GGA-PBEsol predicts that high-temperature hexagonal BaAl2O4 (-1.2% biaxial strain in the (0001) plane) has a calculated band gap of 4.05 eV. In experiments on unstrained BaAl2O4 (P63), the band gap is 5.8 eV (approximate). MS1 predicts that AgC4N3 (space group #46) (at 6 GPa) has a calculated band gap of 3.18 eV. MS1 gives Cu2HgTiS4 (space group #121) (+0.75% uniaxial strain along [100]) a calculated smallest direct gap of 0.555 eV. GGA-PBEsol gives Cd3Mg3S2Te4 (space group P3m1) an energy of formation of -0.69 eV per atom. WC gives PtSbS (space group #198) a volume of 19.8 Å³ per atom. r²SCAN gives Ti2Sn (space group P63/mmc) (+1.2% shear strain between [1-100] and [0001]) an energy relative to the unstrained cell of 0.467 meV/atom and a shear stress of 0.683 GPa. r²SCAN+rVV10 gives LaYMn4Si4 (space group #65) a net moment of 0.89 μB per atom. HSE06+D3 gives C7H5Br2NO2 (space group P-1) (at 1.5 GPa) a lattice constant a of 4.259 Å, a lattice constant b of 8.489 Å, a lattice constant c of 11.38 Å, a density of 2.543 g/cm³, a mean distance to the nearest neighbour of 1.234 Å and a shortest distance from N to its first shell of neighbours of 1.277 Å. Experiment gives C7H5Br2NO2 (P-1) a = 4.259, b = 8.674, c = 12.083 Å (single crystal, 293 K, single-crystal X-ray diffraction, on the paper's own axes). HSE predicts that ZrC12 (space group #225) has an energy of formation of 2.37 eV per atom. r²SCAN gives PbMgS2 (space group P3m1) a mean electron mass of 0.52 electron masses. LDA predicts that LiO2Br (space group P42/ncm) (-2.4% biaxial strain in the (001) plane) (remark: doubtful: it relaxed to a cell whose proportions differ from the given one's by over 8%) has a volume of 12.2 Å³ per atom. GLLB-SC predicts that Na2InBiI6 (space group #146) (-0.5% biaxial strain in the (0001) plane) has a hole mass (harmonic mean over directions) of 0.494 m_e. DD-RSH-CAM predicts that C4O2Se4 (space group P21/c) (+0.75% biaxial strain in the (010) plane) has a calculated smallest direct gap of 4.734 eV. HSE predicts that KLiCd3O4 (space group #8) (on the lattice of KLiZn3O4) (remark: doubtful: the result may have an error that comes from the set-up or the analysis) has a mean distance from the Cd site to its first shell of neighbours of 2.122 Å. PBEsol+U predicts that TlCoF6 (space group #148) has a net moment of 0.50 μB per atom. rev-vdW-DF2 gives Ga4TeS3 (space group Pm) (P1 order with 39% unlike pairs) a volume of 24.3 Å³ per atom. r²SCAN predicts that TaVMn (space group #74) (remark: doubtful: it includes the strain energy of another functional's geometry) has an energy of formation of -0.11 eV per atom. r²SCAN gives C4H4N8O2 (space group #14) a hole mass (harmonic mean over directions) of 3.663 m_e. r²SCAN gives Hf6GeAs2 (space group #174) an energy relative to the P-62m order with 50% unlike pairs of 5.933 meV/atom. optB86b-vdW gives NbPt3S3Se5 (space group #156) a density of states within about 0.4 eV of the Fermi level of 0.316 states/eV per atom. r²SCAN predicts that Cd4MgHgBe2Te8 (space group #44) has a volume of 31.7 Å³ per atom. PET-MAD-S 1.6 (machine-learned potential) predicts that Ba3W2N6 (space group #139) has a lowest optical phonon at the zone centre (negative if imaginary) of -198.2 cm⁻¹. r²SCAN predicts that Ru2CoPt4Cu (space group #123) (-1% biaxial strain in the (001) plane) has a net moment of 0.75 μB per atom. PBEsol+SOC gives RuH3 (space group #221) (on the lattice of FeH3) a density of states within about 0.2 eV of the Fermi level of 0.237 states/eV per atom. HSE predicts that AuCuIn2Se2Te2 (space group #5) has a calculated smallest direct gap of 0.292 eV. LDA gives MnRhAs (space group #189) (spins parallel) a net moment of 1.04 μB per atom. mBEEF gives Mn2N (space group #162) (spins parallel) a net moment of 1.56 μB per atom. r²SCAN predicts that Zr4Ta4SiGe3 (space group #6) (on the lattice of Zr4Mo4SiGe3) has an elastic Debye temperature of 410.4 K. WC predicts that Sc2Pd6B (space group #225) has a density of states within about 0.2 eV of the Fermi level of 0.710 states/eV per atom. HISS gives Mn2AlZn (space group #123) a density of states within about 0.2 eV of the Fermi level of 0.238 states/eV per atom, a spin polarisation near the Fermi level of -13.22 % and a largest spin moment on one atom of 4.301 μB. PET-OMat-S (machine-learned potential) predicts that NiPtPd4Au2 (space group #139) has a lowest optical phonon at the zone centre (negative if imaginary) of 72.13 cm⁻¹. rVV10 predicts that C18H12Br4 (space group P-1) (-1.2% biaxial strain in the (001) plane) (remark: doubtful) has a hole mass (harmonic mean over directions) of 0.461 m_e.